Computed values

KLaZr2O6 (space group P4/mmm) was studied in PBEsol, where its energy of formation equals -3.3 eV per atom.
Within PBE+D3(BJ), Hf2S2SeTe (space group P3m1, no. 156) is found to have an energy of formation of -1.4 eV per atom.
Zr3TaC4 (space group Pm-3m, no. 221) was studied in PET-OMat-S (machine-learned potential), where its energy of formation equals -0.9 eV per atom.
Within PET-OMat-S (machine-learned potential), InGa2P2Sb (space group Imm2) is found to have an energy of formation of -0.2 eV per atom.
beta-silicon nitride (space group P6_3/m, no. 176) was studied in PBEsol+D3 (remark: doubtful: it includes the strain energy of another functional's geometry), where its energy of formation equals -1.2 eV per atom. In experiments on it, the formation enthalpy is -828 kJ/mol (powder, 298.15 K, fluorine combustion calorimetry).
Within PBE, a sheet of TiSeTe is found to have an energy of formation of -0.9 eV per atom.
Within PBEsol, SiNiGe (space group P6_3/mmc, no. 194) is found to have an energy of formation of 0.3 eV per atom.
Cu9In2Sn (space group P-3m1, no. 164) was studied in PBEsol, where its energy of formation equals 0.0 eV per atom.
Within r²SCAN, ordered In0.5Al0.5N (space group P-4m2, no. 115) is found to have an energy of formation of -0.8 eV per atom.
Sn3CGe2 (space group P3m1, no. 156) was studied in PET-OMat-S (machine-learned potential), where its energy of formation equals 0.5 eV per atom.
Within PBE, ZrSiO4 (zirconium silicate) (space group F-43m, no. 216) is found to have an energy of formation of -3.0 eV per atom. Experiment gives ZrSiO4 (zircon, I41/amd) a formation enthalpy of -2033.4 kJ/mol.
Within r²SCAN, KNb4O5F (space group P4/mmm, no. 123) is found to have an energy of formation of -2.6 eV per atom.
Sn5Te4 (space group I4/mmm, no. 139) was studied in LAK (remark: doubtful: it includes the strain energy of another functional's geometry), where its energy of formation equals 0.1 eV per atom.
Within SevenNet-l3i5 (machine-learned potential), Ca2In2O5 (space group I4/mmm, no. 139) is found to have an energy of formation of -1.7 eV per atom.
Al2NP (space group P-4m2) was studied in LDA, where its energy of formation equals -1.0 eV per atom.
Within PBEsol, AlLuO3 (space group P3m1) is found to have an energy of formation of -3.2 eV per atom.